First-principles data

Compound, Symmetry, System, Functional, Remark, Result, expt.
BaB2S, P4/nmm, -, r²SCAN+rVV10, -, bulk modulus 69 GPa, -
AgAlP2S6, "P-31c, trigonal", -, r²SCAN+rVV10, -, formation energy -0.53 eV per atom, -
Lu3GeV7WO24, "P1, triclinic", -, HSE06, -, volume 11.5 Å³ per atom, -
Ag2BiCu4O8, C2/m, -, r2SCAN, -, shear modulus 30 GPa; Young's modulus 82 GPa, -
Dy4O5S, "P2/m, monoclinic", -, G0W0 with the Wannier-Mott model (from r²SCAN), with the binding by the Wannier-Mott model; 4f levels left out, calculated optical gap by G0W0 and the Bethe-Salpeter equation 3.75 eV; energy of the lowest direct exciton by G0W0 and the Bethe-Salpeter equation 3.75 eV, -
TlSe2, "I4/mcm, tetragonal", -, r2SCAN, -, shear modulus 6 GPa; Young's modulus 17 GPa, -
Ti13O15, Pm-3n, -, r2SCAN, -, volume 10.1 Å³ per atom, -
orthorhombic gadolinium orthoaluminate, -, (112) facet, r2SCAN, -, ionization potential 6.63 eV, -
Sc5Ta2N8, "C2/m, monoclinic", -, r2SCAN, -, net magnetic moment 0.00 μB per atom, -
TiCr2, "Fd-3m, cubic", "(111) facet, no spin", r2SCAN, -, work function 3.05 eV, -
KBaPdTaO6, "P63mc, hexagonal", -, r²SCAN+rVV10, -, volume 13.2 Å³ per atom, -
LiNbO3-type lithium metatantalate, -, -, r2SCAN, -, volume 10.5 Å³ per atom, volume 10.56 Å³/atom (diffraction)